Computed values

At the PBE+D3(BJ) level, beta-V2O5 [P21/m] shows a volume of 11.6 Å³ per atom. Experiment gives V2O5 (Pmmn) a volume of 12.80 Å³/atom (292 K, diffraction). According to PBE, YScGe [I4/mmm] has a volume of 23.4 Å³ per atom. According to PBE, Mg2Zn2S3Se [Pm] has a volume of 22.5 Å³ per atom. At the r²SCAN level, pyrochlore La2Ti2O7 [Fd-3m] (+2% biaxial strain in the (110) plane) shows a volume of 13.2 Å³ per atom. As measured, unstrained La2Ti2O7 (P21) has a volume of 12.65 Å³/atom (diffraction).